Simulation summary

SCAN predicts that ordered Sn₀.₅Si₀.₂₅Ge₀.₂₅SSe (space group No. 1) (remark: doubtful) has a hole mass (harmonic mean over directions) of 0.570 m_e.
hybrid DFT (HSE06) predicts that Si substituting for Al (SiAl) (next to 6 Al and 6 Ta) in TiTa₅Al₂C₄ (space group No. 156) (sublattice concentration 1/8) has a density of states within about 0.4 eV of the Fermi level of 0.211 states/eV per atom.
DFT (LDA) gives the (10-10) surface of CrGe (space group P6/mmm) (14.3 Å film) a density of states within about 0.2 eV of the Fermi level of 0.838 states/eV per atom.
DFT (r2SCAN) predicts that a neutral As-on-Te antisite (6-fold site) in a sheet of As2Te3 (35-atom cell) (remark: doubtful: the cells may differ in a second way, such as a distortion that only some of them made, so their differences needn't come from the stated change) has a height between the outermost atoms of 7.144 Å, a mean outward shift of the defect site's first shell of neighbours of -0.074 Å and a largest shift of a host atom of 0.430 Å.
hybrid DFT (HSE06) predicts that Sc₂IrCo₃ (space group No. 166) has a density of states within about 0.4 eV of the Fermi level of 0.740 states/eV per atom.
DFT (r2SCAN) gives a neutral Ru interstitial in Ba3LaRu2O9 (space group P63/mmc) (30-atom cell) a net spin moment of the cell of 6 μB and a largest spin moment on one atom of 0.954 μB.
DFT-PBEsol predicts that a (100) thin film of Nb₈V₂Mo (≈8-Å-thick layer, indices in the ordered crystal's lattice basis) has a density of states within about 0.2 eV of the Fermi level of 1.344 states/eV per atom.
DFT (LDA) predicts that the (010) surface of CaP4 (space group P21/c) (5.2 Å film) has an ionization potential of 5.22 eV.
DFT (r2SCAN) predicts that a neutral Cu interstitial in Ca6FeN5 (space group P63/mcm) (24-atom cell, from the pure elements) has a formation energy of 1.71 eV.
DFT (r2SCAN) gives a neutral Te vacancy (site 4 of 4) in a sheet of Ga6Te4SeS (60-atom cell) (remark: doubtful) an ionization potential of 5.62 eV.
DFT-PBEsol gives W3Al8 (space group C2/m) a volume of 14.9 Å³/atom.
DFT (r2SCAN) predicts that P substituting for O (PO) (site 5 of 5) in Zn₂In₂O₅ (space group No. 160) (sublattice concentration 1/20) has a net spin moment of the cell of 1 μB and a largest spin moment on one atom of 0.321 μB.
r²SCAN-L gives Si substituting for Al (SiAl) (site 3 of 3) in In₂Al₅Sb₇ (space group No. 119) (sublattice concentration 1/10) (remark: doubtful: it includes the strain energy of another functional's geometry) a substitution energy of 1.78 eV.
optB88-vdW gives La substituting for Ti (LaTi) in L12 TiIr₃ (space group No. 221) (sublattice concentration 1/8) (remark: doubtful: it includes the strain energy of another functional's geometry) a substitution energy of 2.66 eV.
AM05 predicts that Sb substituting for Si (SbSi) (6-fold site) in ordered SnGe₀.₅Si₁.₅N₄ (space group No. 12) (sublattice concentration 1/6) (remark: doubtful: it includes the strain energy of another functional's geometry) has a substitution energy of 4.12 eV.
TM gives MnPt₃ (0001) (space group No. 194) (t_film = 9.0 Å) a magnetic moment of 1.08 μB/atom.
hybrid DFT (HSE06) gives Ni substituting for Cu (NiCu) in hexagonal delafossite YCuO₂ (sublattice concentration 1/8) a calculated gap between filled and empty levels of 2.064 eV, a net spin moment of the cell of 1 μB and a largest spin moment on one atom of 0.979 μB.
PET-OMat-S (machine-learned potential) gives a neutral Zn vacancy (next to 2 Ni and 8 Zn) in YNiZn11 (space group P-1) (26-atom cell, from the pure elements) a formation energy of 0.97 eV.
DFT (r2SCAN) predicts that Ca2Bi2Te3SeBr2 (space group Cm) has an energy of mixing from CaBiSe2Br and CaBiTe2Br in the C2/m structure of 0.849 meV/atom.
DFT (LDA) gives GeI₂ (space group No. 166) a calculated smallest direct gap of 1.856 eV. In the lab, GeI2 (P-3m1) shows a band gap of 2.59 eV (optical measurement).
hybrid DFT (HSE06) predicts that TlCdInBr6 (space group P312) has a volume of 36.0 Å³/atom.
OFR2 predicts that Cd substituting for Ga (CdGa) in Mg₂PtGaO₆ (space group No. 146) (sublattice concentration 1/4) (remark: doubtful: it includes the strain energy of another functional's geometry) has a substitution energy of 3.31 eV.
PET-OMat-S (machine-learned potential) predicts that Ti₃Se (space group No. 223) has a longitudinal speed of sound in a polycrystal of 4.906 km/s, a transverse speed of sound in a polycrystal of 2.285 km/s and an elastic Debye temperature of 305.0 K.
HSEsol gives CaAg₂In (110) (space group No. 225) (t_film = 4.9 Å) (remark: doubtful) a work function of 3.14 eV.